First-principles data

| crystal | symmetry | case | method | volume [Å³ per atom] | lab value |
|---|---|---|---|---|---|
| HfTiMoCu | F-43m | - | r2SCAN+rVV10 | 16 | - |
| TlInS | P3m1 | - | DFT-PBEsol | 26 | - |
| copper monoxide (CuO) | P42/mmc | - | MS-B86bl | 11 | CuO (C2/c): volume 9.85 Å³/atom (diffraction) |
| ordered Mg0.2Cd0.8O | I4/m | - | DFT-PBEsol | 12 | - |
| Sc2TeSe3 | P-4m2 | - | DFT (LDA) | 21 | - |
| NaCaLaF6 | P3 | - | DFT-PBEsol | 13 | - |
| Cs3K2AgSb2 | R-3m | -4.5% equibiaxial strain in (0001) | DFT-PBEsol | 37 | - |
| Zr2Zn3In | Pmm2 | - | SevenNet-0 (machine-learned potential) | 19 | - |
| Mg2Cd5STe6 | R3m | - | PET-MAD-S 1.6 (machine-learned potential) | 33 | - |
| InGa6P7 | I-4m2 | - | BEEF-vdW | 22 | - |
| AuC4N3 | Ima2 | - | HSE06+D3 | 16 | - |
| BaCdIn3 | I4mm | - | DFT-HSE06 | 30 | - |
| GaAl4PAs4 | Imm2 | - | optB86b-vdW | 23 | - |
| MgBeGe2As4 | I-4 | - | DFT-r2SCAN | 22 | - |
| CaYZn2Ge2 | P-3m1 | - | DFT-r2SCAN | 21 | - |
| La2AsSe | R-3m | - | PET-OMAD-S (machine-learned potential) | 28 | - |
| LaAg2Al2 | I4/mmm | - | DFT-HSE06 | 22 | - |
| Hf3TeSe | Cmcm | - | SCAN+rVV10 | 23 | - |
| Cs2MoOBr5 | I4mm | +3% equibiaxial strain in (001) | DFT-r2SCAN | 36 | - |
| NaCl-type zinc monoselenide | - | +1% equibiaxial strain in (001) | HSE03 | 19 | unstrained ZnSe (F-43m): volume 22.55 Å³/atom (diffraction) |
| Li2InGaSe4 | I-42m | - | rMS-RPBEl | 26 | - |
| hexagonal lanthanum sesquioxide | P-3m1 | - | DFT-r2SCAN | 16 | La2O3 (Ia-3): volume 18.62 Å³/atom (diffraction) |
| Zr3Ga | P63/mmc | - | DFT (LDA) | 19 | - |
| AgCu5 | P4/mmm | - | r2SCAN+D3(BJ) | 12 | - |
| ordered Sc0.625In0.375N | Immm | - | DFT-PBEsol | 12 | - |
| zinc-blende SiGe | F-43m | - | DFT (LDA) | 21 | - |
| BaIr2Ni | R-3m | - | DFT (LDA) | 22 | - |
| HfPd | Pmma | - | DFT-PBEsol | 18 | - |
| In5GaAs3PSb2 | P1 | -2.4% biaxial strain in the (010) plane | DFT-r2SCAN | 28 | - |
| HfZrSiP | R3m | - | DFT-PBEsol | 18 | - |
| ordered SnS0.25Te0.75 | R-3m | - | r2SCAN0+SOC | 30 | - |
| LiGaSn | Fmmm | - | DFT-r2SCAN | 22 | - |